Simulation summary

Within r²SCAN + SOC, orthorhombic MnFe$_{5}$Ni$_{6}$ in #65 is found to have a spin-only saturation magnetization μ₀M_s of 1.89 T.

Within r²SCAN + SOC, ScPaV2O8 in I-4 is found to have a spin-only saturation magnetization μ₀M_s of 0.17 T.

Within r²SCAN + SOC, MnCoNiSi in F-43m is found to have a spin-only saturation magnetization μ₀M_s of 1.49 T.

Within r²SCAN + SOC, L12 Fe3Pt in Pm-3m is found to have a spin-only saturation magnetization μ₀M_s of 2.07 T. Measurements on it find a saturation moment per atom of 2.15 μB.

Within r²SCAN + SOC, Zr3Fe20B6 in Fm-3m is found to have a spin-only saturation magnetization μ₀M_s of 1.62 T.

Within r²SCAN + SOC, tetragonal CrCo$_{5}$Ga$_{4}$ in #123 is found to have a spin-only saturation magnetization μ₀M_s of 0.41 T.

Co21Sn2B6 in Fm-3m was studied in r²SCAN + SOC, where its spin-only saturation magnetization μ₀M_s equals 1.07 T. Measurements on it find a saturation moment per atom of 0.514 μB (tau (Cr23C6 type), per Co atom, extrapolated to 0 K and infinite field).

cubic Fe$_{7}$Al$_{4}$Ge$_{6}$ in #229 was studied in r²SCAN + SOC, where its spin-only saturation magnetization μ₀M_s equals 0.49 T.

Within r²SCAN + SOC, cubic HfCo$_{4}$Ag in #216 is found to have a spin-only saturation magnetization μ₀M_s of 0.87 T.

tetragonal Sc$_{4}$Co$_{3}$Cu in #123 was studied in r²SCAN + SOC, where its spin-only saturation magnetization μ₀M_s equals 0.11 T.

Zr5CoRu4 in P4/mmm was studied in r²SCAN + SOC, where its spin-only saturation magnetization μ₀M_s equals 0.09 T.

Within r²SCAN + SOC, YZrCo4 in F-43m is found to have a spin-only saturation magnetization μ₀M_s of 0.47 T.